rigid-ion Morse (force field) predicts that Zn4SnSiO8 [I-4] (-1.5% biaxial strain in the (110) plane) (remark: without LO-TO splitting) has a highest optical phonon frequency at Γ of 858 cm^-1.
r2SCAN predicts that Cr4CaO7 [C2/c] has a largest local magnetic moment (spin contribution) of 2.930 μB.
PBEsol gives AlInZn3O6 [R3m] (-3.6% uniaxial strain along [1-100]) an atomic volume of 11 A^3/atom.
PBE predicts that an isolated sheet of zirconium disulfide (ZrS2) (on the lattice of SnS2) has a nearest-neighbor distance averaged over all atoms of 2.574 angstrom, a vertical distance between the top and bottom atoms of 2.882 angstrom and an average nearest-neighbor distance at the 6-coordinate Zr site of 2.574 angstrom.
Stillinger-Weber (force field) predicts that ordered Hg0.5Zn0.5S [P3m1] (+1.6% uniaxial strain along [0001], other dimensions held) has a total energy per atom referenced to zero strain of 2.095 meV atom⁻¹ and a uniaxial stress σ (positive in tension) of 1.790 GPa.
PBEsol gives Ni [Fm-3m] a net magnetic moment μ of 0.6 Bohr magnetons per atom. In experiments on it, the saturation moment per atom is 0.6 μB (bulk).
PBE+D3(BJ)+SOC gives Ag7In3 [P3m1] (-0.75% biaxial strain in the (0001) plane) a calculated energy band gap of 0.0 eV.
LDA predicts that AlHf6BSb [P-6] (on the lattice of Ti6AlBSb) has a density of states N(E) averaged over approximately EF ± 0.2 eV of 0.638 states/eV per atom.
rev-vdW-DF2 gives CdSn3O4 [P4mm] a mass density of 6.128 g cm⁻³, a nearest-neighbor distance averaged over all atoms of 2.230 angstrom, a cell parameter a of 3.920 angstrom, a unit cell dimension c of 9.392 angstrom and an average nearest-neighbor distance at the 4-coordinate Cd site of 2.206 angstrom.
PBEsol predicts that Ta3V3GaGe [R3] (+0.75% biaxial strain in the (10-10) plane) has a unit cell dimension c of 8.517 angstrom, a mass density of 11.52 g cm⁻³, a nearest-neighbor distance averaged over all atoms of 2.529 angstrom, a smallest first-neighbour distance of vanadium of 2.452 angstrom, a longest center-to-vertex distance in the V coordination polyhedron of 3.148 angstrom and an ε⊥ (normal to the (10-10) plane) of -1.134 %.
PET-MAD-S 1.6 (machine-learned potential) gives GaInO3 [Cm] (-2% uniaxial strain along [010]) an atomic volume of 12 A^3/atom. Experimentally, unstrained GaInO3 (P63/mmc) has a volume of 11.42 Å³/atom (diffraction).
r2SCAN gives CrNbHfN3 [P3m1] (+2% uniaxial strain along [0001]) a calculated energy band gap of 0.0 eV.
AM05 predicts that MgBi2TiO6 [R3] (remark: doubtful) has a directionally averaged hole effective mass (harmonic mean) of 1.655 mₑ.
PBE0@PBE gives In3P2As [Cc] (+1% uniaxial strain along [001]) a calculated energy band gap of 1.5 eV.
rev-vdW-DF2 gives E-phase NiTiSi a density of states N(E) averaged over approximately EF ± 0.4 eV of 0.534 states/eV per atom.
PBE gives In4Ag [I4/mmm] (remark: without LO-TO splitting) a highest optical phonon frequency at Γ of 101 cm^-1.
PBE gives Ag5Co3Ru2 [P-6m2] a density of states N(E) averaged over approximately EF ± 0.2 eV of 0.825 states/eV per atom, a spin polarization P close to the Fermi level of -14.67 % and a largest local magnetic moment (spin contribution) of 1.494 μB.
PBEsol gives V2GeO [Cmmm] (at 4 GPa) an atomic volume of 12 A^3/atom.
GFN1-xTB (tight binding) predicts that SnGe [F-43m] (at 6 GPa) has an enthalpy relative to the Pmma phase of 38.81 meV atom⁻¹.
PBE gives NiAs-type molybdenum mononitride [P6_3/mmc] (+1.5% biaxial strain in the (10-10) plane) an atomic volume of 10 A^3/atom. Experiment gives unstrained MoN (P63mc) a volume of 10.01 Å³/atom (diffraction).
PET-OMat-S (machine-learned potential) gives zinc-blende BP [F-43m] (+1.5% biaxial strain in the (001) plane) an atomic volume of 12 A^3/atom. Measurements on unstrained BP (F-43m) find a volume of 11.77 Å³/atom (diffraction).
PBE gives cubic MoBaO3 (at 20 GPa) an atomic volume of 12 A^3/atom.
PBEsol gives AlIn2NAs2 [P3m1] an atomic volume of 22 A^3/atom.
r2SCAN predicts that CuZrSi2 [P4/nmm] (-2% biaxial strain in the (001) plane) has an atomic volume of 15 A^3/atom.